With r²SCAN, we obtain for ordered ZnS0.5Se0.5 in Cm, no. 8 (Cm ordered phase, 44% dissimilar pairs) a ΔHf of -0.9 eV atom⁻¹.
Calculations on NiAs-type AlAs in P63/mmc (-1% biaxial strain in the (0001) plane) with HSE06 yield a volume per atom of 18 Å^3/atom. Experimentally, unstrained AlAs (F-43m) has a volume of 22.67 Å³/atom (diffraction).
Calculations on AlCu5NiRu in Pmm2, no. 25 with r²SCAN yield a length of lattice vector a of 4.164 angstrom, a unit cell dimension b of 5.161 angstrom, a unit-cell parameter c of 4.446 angstrom, a ρ_calc of 8.767 g cm⁻³ and a mean nearest-neighbor separation of 2.505 angstrom.
Calculations on Bi2Sn2Ca in R-3m, no. 166 ((10-10)-plane biaxial strain: -2%) with r²SCAN yield a length of lattice vector a of 4.563 angstrom, a unit-cell parameter c of 26.86 angstrom, a ρ_calc of 7.278 g cm⁻³, a mean nearest-neighbor separation of 3.067 angstrom, a shortest Bi–neighbor distance in the first coordination shell of 3.022 angstrom and a maximum first-shell Bi–neighbour separation r_max of 3.266 angstrom.
Calculations on GeP2O6F2 in P-3, no. 147 (using the SnP2O6F2 cell parameters) with optPBE-vdW yield a computed band gap Eg of 4.7 eV.
Calculations on Ru5Mo in Cmmm, no. 65 (at a pressure of 1.5 GPa) with PET-MAD-S 1.6 (machine-learned potential) yield a volume per atom of 14 Å^3/atom.
Calculations on SnCu2Te3 in Imm2, no. 44 (at a pressure of 2 GPa) with r²SCAN yield a N(E) within ~0.2 eV of EF of 0.080 states/eV per atom, an arithmetic mean of the Voigt and Reuss shear moduli of 23.57 GPa, an E_Hill of 62.67 GPa, an isotropic Poisson ratio (VRH) of 0.329, an isotropic aggregate VP of 3.839 km s⁻¹ and an aggregate shear-wave velocity VS of 1.937 km s⁻¹.
Calculations on ordered In0.5Al0.5P0.5Sb0.5 in P-4m2, no. 115 with WC yield a ΔHf of -0.2 eV atom⁻¹.